Calculated properties

Formula, Space group, System, Functional, Remark, Result, experimental value
CaH4ZnO4, -, "sheet, +1% biaxial strain in its plane", WC, -, IP 4.41 eV, -
Fe5Co3Pd2, "P4/mmm, no. 123", -, DFT (LDA), -, magnetization M 1.92 μB/atom, -
Ta3Nb2C5, R-3m, -, DFT-PBEsol, -, density of states within about 0.2 eV of the Fermi energy 0.336 states/eV per atom, -
K6ZnTe4, "P6_3mc, no. 186", -, DFT-PBE, -, compression modulus 15 GPa, -
alpha-NaFeO2-type SrHfN2, -, -, rev-vdW-DF2, -, compression modulus 159 GPa, -
Sc2O3, "P6/mmm, no. 191", -, DFT-PBE, -, theoretical density 3.048 g/cm3; average nearest-neighbor distance 2.134 Å; a-axis length 5.544 Å; lattice parameter c 2.822 Å; mean Sc-site bond distance (CN = 6) 2.134 Å, "Sc2O3 (body-centred cubic, Ia-3): density = 3.864 g/cm³"
LaPb2TaO6, "R-3, no. 148", -, SevenNet-l3i5+D3(BJ) (machine-learned potential), -, VRH shear modulus G 34.79 GPa; modulus of elasticity (Hill average) 93.61 GPa; c11 157.7 GPa; c12 98.31 GPa; c13 67.32 GPa; c33 137.9 GPa, -
SrZn2Sb2, "P-3m1, no. 164", -, RPBE, -, density of states within about 0.2 eV of the Fermi energy 0.037 states/eV per atom, -
wurtzite CdS, "P6_3mc, no. 186", -, BLYP, -, volume 27.5 Å³ per atom, volume = 25.12 Å³/atom (diffraction)
KCr3O8, "C2/m, no. 12", -1% uniaxial strain along [001], DFT-PBEsol, -, a-axis length 8.629 Å; unit cell dimension b 5.428 Å; lattice parameter c 7.543 Å; theoretical density 3.045 g/cm3; average nearest-neighbor distance 1.758 Å; minimum first-shell coordination distance d_min of Cr 1.606 Å, "KCr3O8 (C2/m): a = 8.572, b = 5.463, c = 7.623 Å (X-ray powder diffraction, on the paper's own axes)"
CdTe, -, -0.5% uniaxial strain along [111], DFT-PBEsol, without LO-TO splitting, maximum zone-center phonon frequency (no LO-TO splitting) 142 cm⁻¹, unstrained CdTe (F-43m): highest zone-centre phonon = 141 cm⁻¹ (Raman scattering)
Si2GeO6, "C222, no. 21", -1.5% biaxial strain in the (100) plane, DFT-PBEsol, -, strain-induced change in total energy 3.511 meV/atom; mean in-plane stress σ∥ (positive = tensile) -2.373 GPa, -